Simulation summary

crystal	space group	case	functional	remark	result	experiment
gamma-Ca2SiO4	Pnma	+2% biaxial strain in the (100) plane	PET-OMat-S (machine-learned potential)	-	volume 14.4 Å³ per atom	unstrained Ca2SiO4 (Pnma): volume = 13.72 Å³/atom (diffraction)
WSiC2	P-4m2	-	GGA-PBE	doubtful: it includes the strain energy of another functional's geometry	formation energy 0.44 eV per atom	-
tetragonal Ge₂Si	I-4m2	+2% (110) biaxial strain, out-of-plane dimension fixed	PET-MAD-S 1.6 (machine-learned potential)	-	energy relative to the unstrained cell 8.703 meV/atom; mean in-plane stress, positive in tension 3.050 GPa	-
wurtzite magnesium telluride	-	initialized in the wurtzite phase	GGA-PBEsol	-	static dielectric constant 7.9	static permittivity = 6.1 (β, wurtzite)
2H-tungsten(IV) selenide	-	-1.2% [0001] uniaxial strain	PBE+D3(BJ)	-	volume 19.7 Å³ per atom	unstrained WSe2 (P63/mmc): volume = 20.15 Å³/atom (diffraction)
Cu₂ReBr₆	-	sheet	GGA-PBEsol	-	ionization potential 5.26 eV	-
rhombohedral AgBiNCl	R3m	pressurized to 1.5 GPa	rev-vdW-DF2	-	volume 19.1 Å³ per atom	-
trigonal In₂Ga₆Se₅S₃	P3m1	+1.6% [11-20] uniaxial strain	PBE+D3(BJ)	-	theoretical band gap 0.64 eV	-
B1 hafnium(IV) carbide	-	+1.5% [001] uniaxial strain	PBE+SOC	-	volume 12.7 Å³ per atom	-
cubic germanium (Ge)	Fm-3m	pressurized to 1.5 GPa	GGA-PBE	-	volume 19.6 Å³ per atom	Ge (Fd-3m) at ambient pressure: volume = 22.64 Å³/atom (298 K, diffraction)
monoclinic ScIn₂AlO₆	Cm	-	r2SCAN+D3(BJ)	doubtful	hole mass (harmonic mean over directions) 3.178 m_e	-
cubic LiTl₂InF₆	Fm-3m	+2% [001] uniaxial strain	PBE0@PBE	-	theoretical band gap 5.99 eV	-
Ba2MnCoO6	P4/mmm	-	SevenNet-0 (machine-learned potential)	-	elastic constant C44 72.50 GPa; Poisson's ratio (Hill average) 0.301; longitudinal speed of sound in a polycrystal 5.430 km/s; transverse speed of sound in a polycrystal 2.897 km/s; elastic Debye temperature 411.5 K	-
hexagonal lanthanum sesquioxide	-	+1% [11-20] uniaxial strain	MACE-MPA-0 (machine-learned potential)	-	energy relative to the unstrained cell 0.279 meV/atom; uniaxial stress, positive in tension 0.541 GPa	-
cubic GaGe	F-43m	constrained to the SnGe lattice	LDA	-	elastic constant C44 13.48 GPa	-
luzonite Ga3AlAs4	P-43m	at 2 GPa	HSE	-	theoretical band gap 1.89 eV	Ga0.75Al0.25As (alloy, F-43m): band gap = 1.81 eV (film, 300 K, direct, reflectivity)